LDA+U gives Li$_{2}$CoCl$_{4}$ (space group Cmmm, orthorhombic) a largest spin moment on one atom of 2.613 μB. Experiment gives it an ordered moment of 2.1 μB (for Co, 1.5 K, zero-field neutron powder diffraction).